Computed values

1. WC3O8 (C2), at 16 GPa: MACE-MPA-0 (machine-learned potential) volume per atom 8.6 A^3/atom
2. magnesium cadmium zinc oxide (MgCd2ZnO4) (P3m1), (11-20) in-plane biaxial strain of -1%: MACE-MPA-0 (machine-learned potential) volume per atom 14.4 A^3/atom
3. ferroelectric LiNbO3 (R3c): GGA-PBEsol volume per atom 10.5 A^3/atom; vs experimental value: volume = 10.62 Å³/atom (300 K, diffraction)
4. Li2CS3 (P63/mcm): GGA-PBE volume per atom 16.2 A^3/atom
5. yttrium platinum indium antimonide (YPt2InSb) (P4/nmm): GGA-PBEsol volume per atom 22.0 A^3/atom
6. TiMoS4 (P2/m), +1% biaxial strain in the (001) plane: PBE+D3(BJ) volume per atom 18.1 A^3/atom
7. hafnium nickel silicide (Hf3Ni2Si3) (Cmcm), (010) in-plane biaxial strain of -0.8%: r²SCAN volume per atom 14.9 A^3/atom; vs experimental value: unstrained Hf3Ni2Si3 (Cmcm): volume = 15.35 Å³/atom (diffraction)
8. intermetallic SrHf5 (P2/m), under uniaxial strain of +1.5% in the [010] direction: PET-OMAD-S (machine-learned potential) volume per atom 24.1 A^3/atom
9. PbSi3C2Ge2 (P3m1): PET-MAD-S 1.6 (machine-learned potential) volume per atom 17.7 A^3/atom
10. Ba2ScGaO4F2 (I4/mmm), (110) in-plane biaxial strain of -0.5%: DFT-LDA volume per atom 13.0 A^3/atom
11. MnCoAgSn (F-43m), +1.6% uniaxial strain along [111]: SevenNet-l3i5 (machine-learned potential) volume per atom 16.2 A^3/atom
12. Al2CO (P-6m2): MACE-MPA-0 (machine-learned potential) volume per atom 11.0 A^3/atom
13. In6AlAs4Sb3 (R3m), (0001) in-plane biaxial strain of +1%: PET-OMat-S (machine-learned potential) volume per atom 32.1 A^3/atom
14. Ta3Nb2Ru5 (P4/mmm), -3% biaxial strain in the (110) plane: GGA-PBEsol volume per atom 15.1 A^3/atom
15. ScPb2PS6 (Fm-3m), at a pressure of 4 GPa: optB86b-vdW volume per atom 19.9 A^3/atom
16. tungsten molybdenum ruthenium oxide (WMoRuO9) (P4mm), (110) in-plane biaxial strain of +2%: TPSS volume per atom 14.1 A^3/atom
17. magnesium zinc oxide (MgZnO2) (P3m1), (0001) in-plane biaxial strain of +2%: PBE+D3 volume per atom 12.3 A^3/atom
18. polar orthorhombic zirconium oxide, (001) in-plane biaxial strain of -1.5%: rigid-ion Morse (force field) volume per atom 11.2 A^3/atom; vs experimental value: unstrained ZrO2 (Pca21): volume = 11.28 Å³/atom (diffraction)
19. tin zinc oxide (Sn7ZnO8) (Pmm2), (001) in-plane biaxial strain of -1%: r²SCAN+D3(BJ) volume per atom 16.9 A^3/atom
20. Cs5Cl3Br2 (Cmmm), +1% uniaxial strain along [010]: vdW-DF-cx volume per atom 35.7 A^3/atom
21. ZrNb3N4 (R-3m), at 2 GPa: PET-MAD-S 1.6 (machine-learned potential) volume per atom 11.0 A^3/atom
22. hafnium vanadium oxide (HfVO4) (P21/c), under uniaxial strain of -1.6% in the [010] direction: MACE-MPA-0 (machine-learned potential) volume per atom 11.5 A^3/atom
23. Pd3Ni3GeSi2 (P-6): r²SCAN volume per atom 12.8 A^3/atom
24. indium sesquioxide (In2O3) (P-3m1): SevenNet-0 (machine-learned potential) volume per atom 13.2 A^3/atom; vs experimental value: In2O3 (R-3c): volume = 12.61 Å³/atom (diffraction)
25. silver gold rhenium oxide (AgAuRe2O8) (I-4): MACE-MPA-0+D3(BJ) (machine-learned potential) (remark: doubtful: it relaxed to a cell whose proportions differ from the given one's by over 8%) volume per atom 14.7 A^3/atom
26. intermetallic NbRuMo (P3m1): revPBE volume per atom 16.1 A^3/atom
27. InBAl2N4 (Cm): PET-OMAD-S (machine-learned potential) volume per atom 10.3 A^3/atom
28. tantalum niobium phosphide (TaNb2P3) (Cmmm): GGA-PBEsol volume per atom 15.9 A^3/atom
29. BYNO (Ba2YNbO6) (Fm-3m), (111) in-plane biaxial strain of -0.5%: r²SCAN volume per atom 15.0 A^3/atom; vs experimental value: unstrained Ba2YNbO6 (Fm-3m): volume = 14.99 Å³/atom (diffraction)
30. strontium titanium tin oxide (Sr2TiSnO6) (P4/mmm): GGA-PBE volume per atom 13.0 A^3/atom
31. CuZnInSb2 (Pmmm), at 1.5 GPa: r²SCAN volume per atom 22.4 A^3/atom
32. In5AlPSb5 (Cm): MACE-MPA-0 (machine-learned potential) volume per atom 33.2 A^3/atom